Calculated properties

Crystal; Space group; Case; Theory; Result; experiment
orthorhombic Cd2MnO4; Fmmm, No. 69; at 5 GPa; DFT (LDA); cell volume per atom 11 A^3/atom; -
theta-Al2O3; -; +3% biaxial strain in the (001) plane; DFT-PBE; calculated Eg^dir 4.125 eV; unstrained Al2O3 (α, R-3c): band gap = 8.8 eV (direct)
MgCu2-type SrAl2; -; -; DFT-PBEsol; lowest optical-branch frequency at the BZ center (negative for an imaginary mode) 130.1 cm-1; -
trigonal Mo4Se5Te3; P3m1, No. 156; -; PBE+D3(BJ); E_f -0.5 eV atom⁻¹; -
orthorhombic TiIr3Al8; Cmmm, No. 65; -; MACE-MPA-0 (machine-learned potential); "G_VRH 58.53 GPa; Hill-averaged Young's modulus 153.3 GPa"; -
tetragonal Sn3STe2; I4/mmm, No. 139; -; DFT-r2SCAN; E_f -0.3 eV atom⁻¹; -
Ba2TiRuO6; Fm-3m; -; DFT-PBEsol; E_f -2.6 eV atom⁻¹; -
14H-SiC; P3m1, No. 156; -1.6% uniaxial strain along [11-20]; Tersoff (force field); cell volume per atom 10 A^3/atom; unstrained SiC (P3m1): volume = 10.35 Å³/atom (diffraction)